First-principles data

A silicon substitutional on sulfur (SiS) (site 3 of 3) in HfS₃ in P2₁/m, no. 11 (1 out of 24) was studied in r2SCAN+D3(BJ), where its net spin magnetisation per cell equals 2 μ_B and its maximum spin magnetic moment on a single atom equals 0.619 μ_B.

When TiOCl (Pmmn) is measured, the band gap is 2.0 eV (orthorhombic FeOCl type, optical spectroscopy). Within LDA, TiOCl in Pmmn, no. 59 is found to have a calculated E_gap of 0.0 eV.

Within PBEsol+D3, neutral antimony on the gallium site (SbGa) in In₂GaSb₃ in P2₁, no. 4 (24-atom supercell, referenced to the pure elements) (remark: doubtful: it includes the strain energy of another functional's geometry) is found to have a defect formation enthalpy ΔHf of 1.4 eV.

Ti₃CoAl₈ in P2/m, no. 10 was studied in HSE06, where its DOS within ~0.4 eV of EF equals 0.324 states/eV per atom.

Neutral silicon on the scandium site (SiSc) in Sc₂Pt₄AlSi₃ in P-4m2, no. 115 (calculated in a cell of 40 atoms) was studied in MS-PBEl, where its DOS within ~0.4 eV of EF equals 0.461 states/eV per atom.

Within HSE06, VAu8 in I4/mmm (remark: not the ground state) is found to have a DOS within ~0.2 eV of EF of 0.329 states/eV per atom, a spin polarization near EF of 4.19 % and a maximum spin magnetic moment on a single atom of 2.648 μ_B.

Within r²SCAN, the (010) surface of YMoN₃ in P2₁/m, no. 11 (3.6-Å-thick slab) is found to have an ionization potential of 4.5 eV.

Within LDA, the (100) surface of MnAg₃S₄ in I-42m, no. 121 (11.2-Å-thick slab) is found to have a DOS within ~0.2 eV of EF of 0.307 states/eV per atom, a spin polarization near EF of 95.58 % and a maximum spin magnetic moment on a single atom of 2.446 μ_B.

Sc₃RhGaAl₂SnGe in Pm, no. 6 was studied in AM05 (remark: doubtful: it includes the strain energy of another functional's geometry), where its ΔEf equals -0.8 eV atom⁻¹.

La₄Pt₂Pd₆Al₇Ni in C2, no. 5 (near pair) was studied in PET-MAD-S 1.6 (machine-learned potential), where its pairwise interaction energy ΔE_int (positive = repulsive) equals -0.139 eV.

Within GGA-PBEsol, the (100) surface of Y₃Ir in Pnma, no. 62 (7.2-Å-thick slab) is found to have a surface energy of 1.3 J/m².

A nitrogen substitutional on oxygen (NO) in Mg₂HfO₄ in Fd-3m, no. 227 (3.12% N substitution) was studied in RS-DDH (remark: doubtful: the cells may be in different spin or electronic states, so their differences needn't come from the stated change), where its calculated largest energy gap near the Fermi level equals 3.255 eV and its calculated electronic gap between occupied and empty levels equals 3.255 eV.

GaSi3C3N in Pm was studied in GGA-PBEsol, where its mean atomic volume equals 11 Å³ per atom.

LaCoGe₂ in Cmcm, no. 63 was studied in r²SCAN, where its DOS within ~0.2 eV of EF equals 0.541 states/eV per atom.

The (001) surface of AuCu₃In in Imma, no. 74 (19.1-Å-thick slab) was studied in r²SCAN, where its DOS within ~0.2 eV of EF equals 0.282 states/eV per atom.

The (100) surface of Ge₃Si₂C in I-4m2, no. 119 (slab thickness 3.7 Å, H-passivated) was studied in HSE06, where its CBM depth below vacuum equals 3.1 eV.

Within HSE06, the (110) surface of CaAg₂In in Fm-3m, no. 225 (9.8-Å-thick slab) (remark: doubtful) is found to have a WF of 3.2 eV.

Within r²SCAN, neutral strontium on the barium site (SrBa) in Ba₂SrAg₆ in P-31m, no. 162 (27-atom supercell, referenced to the pure elements) is found to have a defect formation enthalpy ΔHf of 0.0 eV.

Within WC, the (001) surface of PoSe₃ in Im-3m, no. 229 (8.8-Å-thick slab) is found to have a WF of 4.4 eV.

Within r²SCAN, the (100) surface of Mg₂Ru₂Sn in P4/mbm, no. 127 (9.9-Å-thick slab) is found to have an average nearest-neighbor distance of 2.566 Å, a distance between the top and bottom atomic planes of the slab of 8.464 Å and a min. internuclear distance of 2.334 Å.

The (010) surface of KCN in Cc, no. 9 (8.7-Å-thick slab) was studied in HSE12, where its ionization potential equals 7.6 eV.

A copper substitutional on platinum (CuPt) (site 1 of 4) in CoPt₇Ni₆ in C2/m, no. 12 (1 out of 21) was studied in r²SCAN, where its substitution energy E_sub equals 0.3 eV.

Within PET-OMAD-S (machine-learned potential), NaBC in P-6m2, no. 187 is found to have an isotropic shear modulus μ (Hill approximation) of 90.54 GPa, a VRH Young's modulus of 234.9 GPa, a C11 of 497.7 GPa, a C12 of 182.5 GPa, a C13 of 51.43 GPa and a C33 of 286.1 GPa.

A (001) film of RhPt2 (about 12 Å thick, with Ni for the outermost Pt) was studied in GGA-PBEsol, where its average nearest-neighbor distance equals 2.624 Å, its distance between the outermost atomic planes equals 9.458 Å and its minimum distance d_min from a substitution site to any atom in the rest of the slab equals 2.557 Å.